{"formula": "CaRbCsF4", "sg": "I4mm", "xc": "r²SCAN", "formation energy [eV/atom]": -3.5}
{"formula": "NiMo3Ta2", "sg": "R-3m", "xc": "GGA-PBEsol", "formation energy [eV/atom]": 0.0}
{"formula": "FeSeS", "sg": "Pmn21", "xc": "revTPSS", "formation energy [eV/atom]": -0.4}
{"formula": "Sc3Gd3TeO12", "sg": "R3", "xc": "MACE-MPA-0 (machine-learned potential)", "shear modulus (Hill average) [GPa]": 63.43, "Young's modulus (Hill average) [GPa]": 164.4, "highest zone-centre vibration of the computed cell [cm⁻¹]": 663.2, "energy of mixing from Gd6TeO12 and Sc6TeO12 in the R-3 structure [meV/atom]": 21.84, "Poisson's ratio (Hill average)": 0.296, "longitudinal speed of sound in a polycrystal [km/s]": 5.953}
{"formula": "Cd4SSeTe2", "sg": "I-42m", "xc": "r²SCAN", "hole mass (harmonic mean over directions) [m_e]": 0.233}
{"formula": "ZnCdMg2O4", "sg": "P4mm", "xc": "r²SCAN", "formation energy [eV/atom]": -2.1}
{"formula": "BaCa", "sg": "Cmmm", "xc": "r²SCAN", "density [g/cm³]": 2.784, "mean distance to the nearest neighbour [Å]": 4.099, "lattice constant a [Å]": 5.052, "lattice constant b [Å]": 6.456, "lattice constant c [Å]": 6.487, "mean distance from the Ca site to its 8 nearest neighbours [Å]": 4.105}
{"formula": "Al2GaN2As", "sg": "I-4m2", "xc": "GGA-PBEsol", "resistivity times mean free path, ρλ (in the basal plane) [10⁻¹⁶ Ω m²]": 24.97, "resistivity times mean free path, ρλ (along c) [10⁻¹⁶ Ω m²]": 420.6, "Poisson's ratio (Hill average)": 0.314, "Vickers hardness (empirical estimate) [GPa]": 8.473, "longitudinal speed of sound in a polycrystal [km/s]": 6.824, "transverse speed of sound in a polycrystal [km/s]": 3.553}
{"formula": "1T-PdSe2", "xc": "r2SCAN+D3(BJ)", "lowest optical phonon at the zone centre (negative if imaginary) [cm⁻¹]": 125.1}
{"formula": "GaZn2EuCa2", "sg": "I4/mmm", "xc": "PET-OMat-S (machine-learned potential)", "transverse speed of sound in a polycrystal [km/s]": 2.208, "elastic Debye temperature [K]": 247.2}
{"formula": "NiCo2Ta", "sg": "P4/mmm", "xc": "HSE", "net magnetic moment [μB/atom]": 0.2}
{"formula": "SnZrHfC", "sg": "P-6m2", "xc": "PET-OMAD-S (machine-learned potential)", "elastic constant C44 [GPa]": 83.20, "Poisson's ratio (Hill average)": 0.245, "longitudinal speed of sound in a polycrystal [km/s]": 4.925, "transverse speed of sound in a polycrystal [km/s]": 2.863, "elastic Debye temperature [K]": 365.9}
{"formula": "PdGeS4", "sg": "P2/m", "xc": "rVV10", "lowest optical phonon at the zone centre (negative if imaginary) [cm⁻¹]": 117.4}
{"formula": "GaRhTiMg", "sg": "F-43m", "xc": "MS1", "volume [Å³/atom]": 15}
{"formula": "PtSnS2Se2", "sg": "C2/m", "xc": "LDA", "computed band gap [eV]": 0.2}
{"formula": "CaBaSe2", "sg": "P63/mmc", "xc": "MACE-MPA-0+D3(BJ) (machine-learned potential)", "remark": "without LO-TO splitting", "highest zone-center phonon frequency [cm-1]": 226}
{"formula": "Zn2Cd2OTe3", "sg": "C2", "xc": "rev-vdW-DF2", "remark": "doubtful: it includes the strain energy of another functional's geometry", "formation energy [eV/atom]": -0.6}
{"formula": "PtKO6I", "sg": "P312", "xc": "r2SCAN+D3(BJ)", "remark": "doubtful: it includes the strain energy of another functional's geometry", "formation energy [eV/atom]": -0.8}
{"formula": "GaMg2NaO4", "sg": "I-42m", "xc": "HSE", "remark": "doubtful", "hole mass (harmonic mean over directions) [m_e]": 6.881}
{"formula": "YRhInGa4", "sg": "P4/mmm", "xc": "HSE", "computed band gap [eV]": 0.0}
{"formula": "SiC", "sg": "Pmm2", "xc": "GGA-PBEsol", "volume [Å³/atom]": 11, "measured": "SiC (R3m): volume = 10.33 Å³/atom (diffraction)"}
{"formula": "PtRhY", "sg": "Imma", "xc": "r2SCAN-L", "remark": "doubtful: it includes the strain energy of another functional's geometry", "formation energy [eV/atom]": -0.9}
{"formula": "Na2SrPbCl6", "sg": "R3", "case": "+3.38% shear strain between [11-20] and [1-100]", "xc": "HSE", "computed band gap [eV]": 5.4}
{"formula": "Sc2SbTe", "sg": "R-3m", "case": "on the lattice of Sc2SbSe", "xc": "HSE", "density of states within about 0.2 eV of the Fermi level [states/eV per atom]": 0.365, "mean Fermi velocity [10⁵ m/s]": 6.729}
{"formula": "MoNbTaSi6", "sg": "P2", "xc": "PET-MAD-S 1.6 (machine-learned potential)", "lowest optical phonon at the zone centre (negative if imaginary) [cm⁻¹]": 154.8}
{"formula": "scheelite-type WCaO4", "case": "uniaxial [001] strain of -3%", "xc": "HSE", "computed band gap [eV]": 5.8}
{"formula": "InGaAl2P2Sb2", "sg": "P2", "case": "+1.2% biaxial strain in the (001) plane", "xc": "HSE", "volume [Å³/atom]": 26}
{"formula": "Cu7Co", "sg": "Fm-3m", "xc": "r²SCAN", "remark": "not the ground state; doubtful", "formation energy [eV/atom]": 0.1}
{"formula": "Zn4Mg2S2Te3Se", "sg": "C2", "xc": "r²SCAN", "hole mass (harmonic mean over directions) [m_e]": 0.362, "highest zone-centre vibration of the computed cell [cm⁻¹]": 330.3, "energy of mixing from MgZn2SSe2 and MgZn2STe2 in the Imm2 structure [meV/atom]": -0.447}
{"formula": "In2GaZnAu4Ba2", "sg": "C222", "case": "+1% (001) biaxial strain", "xc": "r²SCAN", "computed band gap [eV]": 0.0}
{"formula": "MoW2Ta2", "sg": "I4mm", "xc": "r2SCAN+SOC", "density of states within about 0.2 eV of the Fermi level [states/eV per atom]": 0.480}
{"formula": "Ba4PoTe3", "sg": "Pm-3m", "case": "biaxially strained by +2.4% in the (001) plane, cell otherwise fixed", "xc": "B3LYP", "computed smallest direct gap [eV]": 2.729}